Simulation summary

[r²SCANh] B2 TmZn: isotropic shear modulus = 44.1 GPa, isotropic Young's modulus = 110 GPa, isotropic Poisson's ratio = 0.248, elastic constant C11 = 110 GPa, elastic constant C12 = 54.1 GPa, elastic constant C13 = 54.1 GPa; vs experiment: shear modulus = 38.1 GPa (single crystal, 300 K, Hill average of measured single-crystal elastic constants), Young's modulus = 97 GPa (single crystal, 300 K, Hill average of measured single-crystal elastic constants), Poisson's ratio = 0.27 (single crystal, 300 K, Hill average of measured single-crystal elastic constants), C11 = 103 GPa (300 K), C12 = 55.23 GPa (300 K)
[vdW-DF3-opt2] LiCaAlF6 (space group P-31c): isotropic shear modulus = 38.5 GPa, isotropic Young's modulus = 97.9 GPa, isotropic Poisson's ratio = 0.273, elastic constant C11 = 121 GPa, elastic constant C12 = 43.6 GPa, elastic constant C13 = 52.7 GPa; vs experiment: Young's modulus = 110 GPa (single crystal)
[PBE0] andradite garnet Ca3Fe2Si3O12: isotropic shear modulus = 87.8 GPa, isotropic Young's modulus = 221 GPa, isotropic Poisson's ratio = 0.260, elastic constant C11 = 282 GPa, elastic constant C12 = 89.6 GPa, elastic constant C13 = 89.6 GPa; vs experiment: shear modulus = 90 GPa (andradite, garnet, single crystal, 298 K, 96 mol% andradite), C11 = 289 GPa (andradite, garnet, single crystal, 298 K, 96 mol% andradite), C12 = 92 GPa (andradite, garnet, single crystal, 298 K, 96 mol% andradite)
[vdW-DF2] W5B21 (space group P63/m): isotropic shear modulus = 223 GPa, isotropic Young's modulus = 519 GPa, isotropic Poisson's ratio = 0.165
[LDA] zinc-blende gallium(III) phosphide (space group F-43m): isotropic shear modulus = 56.0 GPa, isotropic Young's modulus = 139 GPa, isotropic Poisson's ratio = 0.242, elastic constant C11 = 142 GPa, elastic constant C12 = 63.9 GPa, elastic constant C13 = 63.9 GPa; vs experiment: shear modulus = 56.5 GPa, Young's modulus = 139 GPa (polycrystal, 298 K), Poisson's ratio = 0.31 (single crystal), C11 = 140.5 GPa (zinc blende, 300 K), C12 = 62.5 GPa (cubic, single crystal)
[PBE0] hcp magnesium metal (space group P63/mmc): isotropic shear modulus = 25.0 GPa, isotropic Young's modulus = 61.7 GPa, isotropic Poisson's ratio = 0.233, elastic constant C11 = 69.9 GPa, elastic constant C12 = 23.7 GPa, elastic constant C13 = 20.7 GPa; vs experiment: shear modulus = 17.2 GPa (293 K, isotropic aggregate), Young's modulus = 44 GPa (hcp), Poisson's ratio = 0.291 (A3, 298 K), C11 = 60 GPa (hcp, single crystal), C12 = 26.2 GPa (hcp, single crystal, 298 K), C13 = 20.8 GPa (single crystal)
[revPBE] orthorhombic sulfate of potash: isotropic shear modulus = 9.34 GPa, isotropic Young's modulus = 23.5 GPa, isotropic Poisson's ratio = 0.259, elastic constant C11 = 31.2 GPa, elastic constant C12 = 12.2 GPa, elastic constant C13 = 7.1 GPa; vs experiment: shear modulus = 17.4 GPa, Young's modulus = 44.1 GPa, Poisson's ratio = 0.27
[r²SCANh] rhombohedral B4C (space group R-3m): isotropic shear modulus = 193 GPa, isotropic Young's modulus = 455 GPa, isotropic Poisson's ratio = 0.181, elastic constant C11 = 532 GPa, elastic constant C12 = 114 GPa, elastic constant C13 = 72.7 GPa; vs experiment: shear modulus = 188 GPa (ceramic, hot pressed, 21.7 wt% C), Young's modulus = 450 GPa (rhombohedral, 293 K), Poisson's ratio = 0.17 (298 K)